DFT results

When YAuOS (space group Cmme, No. 67) is calculated with SevenNet-0 (machine-learned potential), the volume is 17.8 Å³ per atom.

We ran PET-OMat-S (machine-learned potential) on yttrium copper oxide (Y₂Cu₂O₅) (space group P4₂/m, No. 84) and found that its volume is 12.1 Å³ per atom. As measured, Y2Cu2O5 (Pna21) has a volume of 13.05 Å³/atom (diffraction).

When C₄GeSi₇ (space group P3m1, No. 156) is calculated with GFN1-xTB (tight binding), the volume is 15.5 Å³ per atom.

We ran r2SCAN on the Ag-Zn-Ga compound Ag₂Zn₃Ga₃ (space group R32, No. 155) and found that its volume is 16.1 Å³ per atom.

When Ag₄CuAuV₂Te₈ (space group I4̄m2, No. 119) is calculated with PET-OMat-S (machine-learned potential), the volume is 32.3 Å³ per atom.

When strontium platinum fluoride (SrPtF₆) (space group Fm3̄m, No. 225) (biaxially strained by +3% in the (001) plane) is calculated with HSE06, the volume is 21.5 Å³ per atom.

When ScCuO3 (space group R-3c) is calculated with r2SCAN, the volume is 9.9 Å³ per atom.

When the Y-Ga compound YGa₁₂ (space group Fm3̄m, No. 225) is calculated with r2SCAN, the volume is 22.4 Å³ per atom.

We ran PBEsol on cadmium zinc telluride (Cd₂ZnTe₃) (space group Immm, No. 71) and found that its volume is 25.6 Å³ per atom.

When magnesium cadmium zinc telluride (MgCd₄Zn₂Te₇) (space group Imm2, No. 44) (-1% [100] uniaxial strain) is calculated with PET-MAD-S 1.6 (machine-learned potential), the volume is 32.8 Å³ per atom.

When Ta2Co (space group I4/mcm) is calculated with PBEsol, the volume is 15.0 Å³ per atom. Experimentally, it has a volume of 15.49 Å³/atom (diffraction).

When silver chromium gallium oxide (Ag₂CrGaO₄) (space group C2/m, No. 12) is calculated with MACE-MPA-0 (machine-learned potential), the volume is 12.6 Å³ per atom.